DFT results

When a (001)-oriented slab of Ir₂Rh (about 11 Å thick, with Ag for the outermost Rh) is calculated with r2SCAN meta-GGA, the calculated energy band gap is 0.00 eV. When Zr3TiSe8 (space group P-3m1) is calculated with HSE06+D3(BJ), the calculated energy band gap is 0.67 eV. When the (001) face of monoclinic Sr₄O₃F₂ (space group C2/m) (15.3 Å film) is calculated with HSE06 hybrid DFT, the calculated energy band gap is 4.51 eV. We ran HSE06 hybrid DFT on the (010) face of monoclinic ZrTiN (space group C2/m) (7.9 Å film) and found that its calculated energy band gap is 0.00 eV. We ran HSE06 hybrid DFT on tetragonal HfNbPd (space group P4/nmm) and found that its calculated energy band gap is 0.00 eV. When the (112̄0) face of rhombohedral V₃Ru₃Ga₂ (space group R3m) (4.2 Å film) is calculated with HSE06 hybrid DFT, the calculated energy band gap is 0.00 eV. We ran PBEsol+SOC on the (110) face of cubic CoPtSi (space group F4̄3m) (3.9 Å film) and found that its calculated energy band gap is 0.00 eV. When monoclinic ScBi₂Se₂S₂Cl (space group Cm) is calculated with rMS-RPBEl, the calculated energy band gap is 1.59 eV. We ran HSE12 on the (110) surface of WPd4Au (space group Pmmm) (6.8 Å film) and found that its calculated energy band gap is 0.00 eV. When the (100) surface of ScPd7Ga2 (space group I4/mmm) (4.0 Å film) is calculated with HSE06 hybrid DFT, the calculated energy band gap is 0.00 eV. We ran HSE06+D3(BJ) on a 2D sheet of monoclinic PdV₂Te₆ (space group C2/m) (1 layer) and found that its calculated energy band gap is 0.00 eV. When monoclinic ordered Ba₀.₅Sr₀.₂₅Ca₀.₂₅Te (space group P2/m) is calculated with vdW-DF, the calculated energy band gap is 2.00 eV. We ran DFT-LDA on Hf2ZrS3Se3 (space group R3) and found that its calculated energy band gap is 0.55 eV. When the (101̄0) face of hexagonal Ba₅Ca (space group P6̄2m) (12.8 Å film) is calculated with HSE06 hybrid DFT, the calculated energy band gap is 0.00 eV. We ran DFT (PBEsol) on the (100) face of orthorhombic VCoGe (space group Pnma) (11.9 Å film) and found that its calculated energy band gap is 0.00 eV. In the lab, Cd2Ta2O7 (Fd-3m) shows a band gap of 3.35 eV. We ran LC-ωPBE on pyrochlore cadmium pyrotantalate and found that its calculated energy band gap is 9.04 eV. When the (10-10) surface of Fe2Si (space group P-62m) (5.6 Å film) is calculated with HSE06 hybrid DFT, the calculated energy band gap is 0.00 eV. When bulk Y2O3 (bixbyite, Ia-3) is measured, the band gap is 5.5 eV. We ran GW (G₀W₀@PBE) on the (001) face of Gd2S3-type yttrium oxide (6.4 Å film) and found that its calculated energy band gap is 5.37 eV. We ran GAM on the (001) face of cubic HfPo (space group Fm3̄m) (8.9 Å film) and found that its calculated energy band gap is 0.00 eV. When the (110) face of cubic CaAuAgIn (space group F4̄3m) (7.3 Å film) is calculated with HSE06 hybrid DFT, the calculated energy band gap is 0.00 eV. We ran DFT (PBEsol) on the (010) face of orthorhombic GdRu₂B₂ (space group Fddd) (6.7 Å film) and found that its calculated energy band gap is 0.00 eV. We ran HSE06 hybrid DFT on monoclinic ZnGePAs (space group Cc) and found that its calculated energy band gap is 1.65 eV. We ran TPSS on monoclinic Hf₃SnO₈ (space group P2) and found that its calculated energy band gap is 3.96 eV. We ran r2SCAN+D3(BJ) on triclinic C₃NH₅Br (space group P1̄) and found that its calculated energy band gap is 4.00 eV. When orthorhombic sodium bifluoride (NaHF₂) (space group Pnnm) is calculated with DFT (PBEsol), the calculated energy band gap is 7.10 eV. When the (112̄0) face of hexagonal Mg₄IrRhGe₂ (space group P6̄m2) (4.3 Å film) is calculated with HSE06 hybrid DFT, the calculated energy band gap is 0.00 eV. When tetragonal Ba₄NaAgLi₂Te₄F₄ (space group I4̄2m) is calculated with HSE06 hybrid DFT, the calculated energy band gap is 3.33 eV. When orthorhombic ordered YCdAl₀.₇₅Ga₀.₂₅ (space group Imm2) is calculated with r2SCAN meta-GGA, the calculated energy band gap is 0.00 eV. We ran HISS on cubic Be₆Mn₈Si₆O₂₄SeS (space group P23) (remark: not the ground state) and found that its calculated energy band gap is 4.72 eV. When Hf3TaSiGe (space group Aem2) is calculated with HSE06 hybrid DFT, the calculated energy band gap is 0.00 eV. We ran HSE06 hybrid DFT on the (311) surface of L12 Ni3Fe (space group Pm-3m) (4.2 Å film) and found that its calculated energy band gap is 0.00 eV. As measured, WSeS (P3m1) has an optical gap of 1.9 eV (film, 1 layer, 0 K, photoluminescence). We ran GFN1-xTB (tight binding) on monoclinic tungsten sulfoselenide (WSeS) (space group C2/m) and found that its calculated energy band gap is 1.99 eV.